RhSbO4 [Pnc2, no. 30]
functional: DFT-r2SCAN
mean atomic volume: 11.0 Å3/atom

ZnOs2O6 [P42/mnm, no. 136]
functional: DFT-r2SCAN
mean atomic volume: 10.8 Å3/atom

Sr3TeO4I2 [Amm2, no. 38]
functional: r2SCANh
mean atomic volume: 23.2 Å3/atom

TlSrHfTaO6 [F-43m, no. 216]
functional: DFT-r2SCAN
mean atomic volume: 13.6 Å3/atom

LuInN2 [Pmc21, no. 26]
functional: HSEsol
mean atomic volume: 15.7 Å3/atom

RhCu2 [I4/mmm]
functional: DFT-r2SCAN
mean atomic volume: 12.4 Å3/atom

FeCl3 [Fddd, no. 70]
functional: r2SCAN+U+rVV10
mean atomic volume: 23.1 Å3/atom
measured: FeCl3 (R-3): volume = 23.04 Å³/atom (diffraction)

NaBaMn2O6 [P63/mmc, no. 194]
functional: r2SCAN+U
mean atomic volume: 12.1 Å3/atom

NiCrSe2 [R3m, no. 160]
functional: DFT-r2SCAN
mean atomic volume: 18.3 Å3/atom

K2HgPdF6 [Fm-3m, no. 225]
functional: DFT-r2SCAN
mean atomic volume: 17.0 Å3/atom

GeAsS [P-3m1, no. 164]
functional: r2SCAN+D4
mean atomic volume: 23.1 Å3/atom

K3Mn2SbO6 [C2/m, no. 12]
functional: r2SCAN+U
mean atomic volume: 13.8 Å3/atom

CrRh6SnC [F-43m, no. 216]
functional: DFT-PBE
mean atomic volume: 13.9 Å3/atom

CaIBr [P3m1, no. 156]
functional: DFT-PBE
mean atomic volume: 42.2 Å3/atom

Sr2FeO4 [Cmce, no. 64]
functional: r2SCAN+U+rVV10
mean atomic volume: 13.1 Å3/atom

Ca6Sn2As [P-62m]
functional: DFT-r2SCAN
mean atomic volume: 30.4 Å3/atom